Simulation summary

Y2Zr3Al3 in Amm2, -2% biaxial strain in the (010) plane; MACE-MPA-0 (machine-learned potential) (remark: doubtful: it relaxed to a cell whose proportions differ from the given one's by over 8%); strain energy: 1.886 meV atom⁻¹; average in-plane stress (tensile positive): -0.670 GPa
CsCl-type CsBr in Pm-3m, at p = 2 GPa; HSE06@PBE; calculated VBM–CBM gap: 5.92 eV [lab value: CsBr (Pm-3m) at ambient pressure: band gap = 7.3 eV]
TaNbC2 in P-6m2; MACE-MPA-0 (machine-learned potential); heat of formation: -0.44 eV per atom
InSe in I4/mcm; GGA-PBEsol (remark: without LO-TO splitting); highest phonon wavenumber at q = 0 (without LO–TO splitting): 229 cm^-1 [lab value: InSe (γ (3R), R3m): highest zone-centre phonon = 225 cm⁻¹ (single crystal, A1 nonpolar mode, Raman scattering)]